First-principles data

## cubic Ru₂TaTi [#225]
r2SCAN meta-GGA results
lowest Γ-point phonon frequency excluding acoustic modes (imaginary reported as negative): 165.5 1/cm

## thortveitite-type Cd2As2O7 [C2/m], +1.5% biaxial strain in the (001) plane
GGA-PBE results
V/N: 14.7 A^3/atom
measured: unstrained Cd2As2O7 (C2/m): volume = 13.55 Å³/atom (293 K, diffraction)

## SnS2, sheet
HSE06@PBE results
computed E_gap: 2.44 eV

## Ge4S5Te3 [Pm]
PBE+D3(BJ) results
DOS within ~0.4 eV of EF: 0.344 states/eV per atom

## cubic BiHfSrKO₆ [#216], +0.75% biaxial strain in the (001) plane
HSE06@PBE results
computed lowest direct band-gap energy E_dir: 3.272 eV

## Ge2STe [Cm], -2% biaxial strain in the (100) plane
MACE-MPA-0 (machine-learned potential) results
V/N: 24.6 A^3/atom

## orthorhombic Cu₆MoZr [#25]
GGA-PBE results
DOS within ~0.2 eV of EF: 0.432 states/eV per atom

## tetragonal SnHfO₄ [#115]
GGA-PBE results
V/N: 11.8 A^3/atom

## rhombohedral RuLaCa₂O₆ [#148], on the lattice of Sr2LaRuO6
GGA-PBE results
maximum atom-resolved spin moment: 1.581 μ_B

## tetragonal SnZnLi₂S₄ [#121], -1.5% uniaxial strain along [100]
GGA-PBE results
V/N: 21.6 A^3/atom

## hexagonal Cu₅Ca [#191]
BLYP results
computed E_gap: 0.00 eV

## trigonal Ga₄TeSe₂S [#156]
PBE+D3(BJ) results
V/N: 25.1 A^3/atom

## rhombohedral indium(III) sulfide [#166], on the lattice of Sb2S3
PBE+D3(BJ) results
lowest Γ-point phonon frequency excluding acoustic modes (imaginary reported as negative): -101.7 1/cm

## Ru3PtPdNi [Pmm2], +2% biaxial strain in the (001) plane
GGA-PBE results
a-axis lattice constant: 2.746 angstrom
lattice constant b: 3.935 angstrom
unit-cell parameter c: 7.890 angstrom
mass per unit volume: 12.92 g/cm3
mean NN distance: 2.544 angstrom
minimum first-shell distance around Pd: 2.566 angstrom

## hexagonal WMoS₄ [#187], -2% biaxial strain in the (0001) plane
PBE+D3(BJ) results
V/N: 16.8 A^3/atom

## WS2, sheet
GGA-PBEsol results
VBM depth below vacuum: 5.70 eV

## tetragonal Ti₃ZrSe₈ [#115]
rSCAN results
DOS within ~0.4 eV of EF: 0.290 states/eV per atom

## tetragonal AlBN₂ [#115], +2% biaxial strain in the (100) plane
GGA-PBEsol results
computed lowest direct band-gap energy E_dir: 2.801 eV

## orthorhombic PtRuO₄ [#65]
GGA-PBEsol results
computed E_gap: 0.00 eV

## CdZnO2 [R-3m], on the lattice of MgZnO2
DFT-LDA results
effective mass of electrons: 0.20 m_0

## CsKPtF6 [F-43m], +1% uniaxial strain along [111]
B3LYP results
computed E_gap: 5.11 eV

## hexagonal Fe₇Si₄ [#187]
AM05 results
computed E_gap: 0.00 eV

## hexagonal Cu₅Ni₄Co [#187], at 20 GPa
PET-OMat-S (machine-learned potential) results
V/N: 10.2 A^3/atom

## orthorhombic Cu₃Ba₂ScO₇ [#47]
GGA-PBEsol results
mass per unit volume: 6.354 g/cm3
mean NN distance: 2.045 angstrom
a-axis lattice constant: 3.725 angstrom
lattice constant b: 3.824 angstrom
unit-cell parameter c: 11.42 angstrom
average of the 8 shortest interatomic distances from the Sc site: 2.290 angstrom